PBEsol predicts that a (100)-oriented surface of praseodymium cobalt silicide PrCo2Si2 in I4/mmm (film 3.9 angstroms in thickness) has a work function of 4.04 eV.
r2SCAN+rVV10 predicts that a (110)-oriented surface of intermetallic ZrRuFeSn in F-43m (film 6.7 angstroms in thickness) has a work function of 4.27 eV.
r2SCAN-L gives the (11-20) surface of Ru2RhCoAl4 in R3m (10.4 Å film) a work function of 4.66 eV.
MGGAC predicts that a (10-10) thin film of intermetallic Sr2Cu3Al6 (≈13-Å-thick layer with the outermost Cu substituted by Au, indices in the ordered crystal's lattice basis) has a work function of 3.23 eV.
PBEsol gives the (100) surface of Cu3Sn in I4/mmm (5.7 Å film) a work function of 4.58 eV.
In the lab, Au (fcc, Fm-3m) shows a work function of 5.37 eV ((110) face). rMS-RPBEl gives a (110)-oriented surface of Au in C2/m (film 9.9 angstroms in thickness) (remark: doubtful) a work function of 5.14 eV.
PBEsol gives the (11-20) surface of YHfP2 in R-3m (3.8 Å film) a work function of 3.46 eV.
HSE06 predicts that a (100)-oriented surface of gold indium tin antimonide Au4In2SnSb in I4/mmm (film 8.4 angstroms in thickness) (remark: doubtful) has a work function of 4.34 eV.
r²SCAN predicts that the (100) surface of Zr2Co2Au in P4/mbm (10.3 Å film) has a work function of 3.61 eV.
r2SCAN+rVV10 gives a (100)-oriented surface of zirconium silicide Zr2Si in I4/mmm (film 3.9 angstroms in thickness) a work function of 3.61 eV.
LDA predicts that a (110)-oriented surface of intermetallic Mg5Zn in P4/mmm (film 4.5 angstroms in thickness) has a work function of 3.77 eV.
PBEsol predicts that a (010)-oriented surface of Al3Cu2NiHf2Sc in Amm2 (film 5.6 angstroms in thickness) has a work function of 3.59 eV.
PBEsol gives a (100)-oriented surface of intermetallic Ca8RhAg2 in C2/m (film 8.7 angstroms in thickness) a work function of 2.82 eV.
PBEsol predicts that a (001)-oriented surface of intermetallic W6Mo in Fmmm (film 15.6 angstroms in thickness) has a work function of 4.88 eV.
HSE06 predicts that a (11-20) thin film of yttrium platinum telluride Y2PtTe (≈12-Å-thick layer with the outermost Pt substituted by Ir, indices in the ordered crystal's lattice basis) has a work function of 3.43 eV.
MS-PBEl gives a (100)-oriented surface of palladium bismuth telluride Pd7BiTe2 in I4/mmm (film 8.7 angstroms in thickness) a work function of 4.42 eV.
HSEsol predicts that a (101)-oriented surface of intermetallic Y5PtZn4 in P4/mmm (film 13.8 angstroms in thickness) has a work function of 3.45 eV.
PBEsol gives a (001)-oriented surface of intermetallic Mn2Fe in C2/c (film 3.9 angstroms in thickness) a work function of 5.17 eV.
r²SCAN gives a (101)-oriented surface of intermetallic Mg2Pt in I4/mcm (film 10.5 angstroms in thickness) a work function of 3.84 eV.
LDA gives a (111)-oriented surface of scandium tin nitride Sc6Sn2N in Fm-3m (film 20.5 angstroms in thickness) a work function of 4.03 eV.
PBEsol predicts that a (100)-oriented surface of intermetallic Cu2Zn3 in Fdd2 (film 6.5 angstroms in thickness) (remark: doubtful: the cells may differ in a second way, such as a distortion that only some of them made, so their differences needn't come from the stated change) has a work function of 4.78 eV.
PBEsol predicts that the (001) surface of Y2GaTe in Cmcm (4.1 Å film) has a work function of 3.05 eV.
LDA predicts that the (010) surface of RbO2 in C2/c (6.8 Å film) has a work function of 3.59 eV.
r²SCAN gives a (100)-oriented surface of intermetallic TiNb7 in I4/mmm (film 6.9 angstroms in thickness) a work function of 4.69 eV.